ScSb3STe5 in Pm by HISS → computed smallest direct gap 1.233 eV
HfVSe₂Te₂ in P-6m2, No. 187 by rVV10 → formation energy -0.52 eV/atom
TaNb₂Au₆Al₃ in Cmmm, No. 65 by PET-OMAD-S (machine-learned potential) → bulk modulus 161 GPa
KLiHgF6 in P312 by DFT-PBEsol → density of states within about 0.2 eV of the Fermi level 1.131 states/eV per atom
NiO in R-3m, No. 166, -1% uniaxial deformation along [1-100] by DFT (r2SCAN) → highest zone-centre vibration of the computed cell 522.0 cm⁻¹, largest spin moment on one atom 1.590 μB, energy relative to the unstrained cell 0.668 meV/atom, uniaxial stress, positive in tension -2.392 GPa [experiment: unstrained NiO (rhombohedral, R-3m): ordered moment = 2 μB (for Ni, neutron diffraction)]
Pb4SSe2Te in R3m, at 2 GPa by hybrid DFT (HSE06) → volume 28.8 Å³/atom
2H-WSe₂, +1.5% uniaxial deformation along [11-20] by PET-OMAD-S+D3(BJ) (machine-learned potential) → energy relative to the unstrained cell 2.504 meV/atom, uniaxial stress, positive in tension 2.830 GPa
YIrAl₄Si₂ in P4/mmm, No. 123 by hybrid DFT (HSE06) (remark: without LO-TO splitting) → highest zone-center phonon 474 cm-1
C₂F₄ in P2₁/c, No. 14, external pressure of 3 GPa by vdW-DF3-opt1 → volume 10.4 Å³/atom
WNbRuCu in P2/m, No. 10 by DFT (r2SCAN) → mean distance from the W site to its 12 nearest neighbours 2.751 Å
Pb₂Sn₂SeSTe₂ in Pm, No. 6 by r2SCAN+rVV10 → formation energy -0.48 eV/atom
CdMg₄S₄Se in R3m, No. 160 by DFT-PBEsol → hole mass (harmonic mean over directions) 0.454 m_e
chalcopyrite CuGaSe₂ by hybrid DFT (HSE06) → computed band gap 1.36 eV [experiment: band gap = 1.63 eV]
WRu₃ in Pmmn, No. 59 by DFT-PBEsol → bulk modulus 340 GPa
HfCo₃Zn₂ in P4/mmm, No. 123 by DFT-PBEsol → volume 12.5 Å³/atom
MgSiPAs in Cc, No. 9 by MACE-MPA-0+D3(BJ) (machine-learned potential) → volume 21.7 Å³/atom
HfZrSe₂Te₂ in P-6m2, No. 187 by BEEF-vdW → computed band gap 0.00 eV
MnCoNiTl in F-43m, No. 216 by DFT-PBEsol → lowest optical phonon at the zone centre (negative if imaginary) 173.4 cm⁻¹
KPbIrH₆ in P3m1, No. 156 by DFT (r2SCAN) → computed band gap 2.22 eV
LaPd₄In₂ in I4/mmm, No. 139 by PET-MAD-S 1.6 (machine-learned potential) → bulk modulus 107 GPa
BaSc₂O₂ in I4/mmm, No. 139 by DFT (r2SCAN) → lowest optical phonon at the zone centre (negative if imaginary) 45.09 cm⁻¹
InAl₂Se₃ in C2/m, No. 12, fixed InAl₂Te₃ cell by PET-OMat-S+D3(BJ) (machine-learned potential) → lowest optical phonon at the zone centre (negative if imaginary) 44.80 cm⁻¹
Tl2MnSnTe4 in I-42m by DFT (LDA) → magnetic moment 0.00 μB/atom
KBiTi₂O₆ in P4mm, No. 99 by DFT (LDA) → volume 11.9 Å³/atom
Mg2Y2HgAu3 in I4mm by hybrid DFT (HSE06) → bulk modulus 72 GPa
HfTi₂GeO₈ in Immm, No. 71 by DFT (r2SCAN) (remark: without LO-TO splitting) → highest zone-center phonon 832 cm-1
HfZr3In2 in P-3m1 by DFT-PBEsol (remark: without LO-TO splitting) → highest zone-center phonon 208 cm-1
ZnSnS3 in R-3 by MACE-MPA-0+D3(BJ) (machine-learned potential) → formation energy -0.57 eV/atom
α-NaFeO2-type SrHfN₂, biaxially strained by +2% in the (0001) plane by DFT-PBEsol → volume 14.5 Å³/atom
B2 NiMn in Pm-3m, +0.8% uniaxial strain along [110] by HSEsol → volume 12.5 Å³/atom [experiment: unstrained NiMn (Pm-3m): volume = 13.23 Å³/atom (diffraction)]
NdFeSi₃ in Fmm2, No. 42 by BEEF-vdW → computed band gap 0.00 eV
PbSi₂Ge₃ in P3m1, No. 156 by DFT (r2SCAN) → volume 24.4 Å³/atom